W2RuNi (P4/mmm) | PET-OMat-S (machine-learned potential) | average volume per atom 14 Å³/atom
B19 TiAu (Pmma), -3% biaxial strain in the (100) plane | DFT (PBEsol) | average volume per atom 16 Å³/atom; vs measured: unstrained TiAu (Pm-3m): volume = 17.23 Å³/atom (diffraction)
defect chalcopyrite magnesium gallium selenide | r2SCAN meta-GGA | average volume per atom 26 Å³/atom
W3Al (Pm-3n) | DFT-LDA | average volume per atom 15 Å³/atom
B1 indium monoselenide | r2SCAN meta-GGA | average volume per atom 25 Å³/atom
CsZnSb (F-43m) | DFT (PBEsol) | average volume per atom 33 Å³/atom
PdTe2Se3 (Pm) | DFT-LDA | average volume per atom 24 Å³/atom
ZrMoN2 (Amm2) | r2SCAN+D3(BJ)+SOC | average volume per atom 11 Å³/atom
Sc3AgAl2 (P4/mmm) | r2SCAN+rVV10 | average volume per atom 19 Å³/atom
Y3CuIn2Al3 (P-62m) | SCAN | average volume per atom 21 Å³/atom
Pd2AuAl3 (P4/mmm) | PET-OMat-S (machine-learned potential) | average volume per atom 15 Å³/atom
Y4As3N (Pm-3m) | optB86b-vdW | average volume per atom 22 Å³/atom
Ge4S7O (P1) | DFT (PBEsol) | average volume per atom 22 Å³/atom
CdZn2STe2 (C222) | SOGGA | average volume per atom 24 Å³/atom
BaAuAlGe2 (I4mm) | HSE06 hybrid DFT | average volume per atom 23 Å³/atom
strontium peroxide (Immm) | DFT-LDA | average volume per atom 14 Å³/atom; vs measured: SrO2 (I4/mmm): volume = 13.76 Å³/atom (diffraction)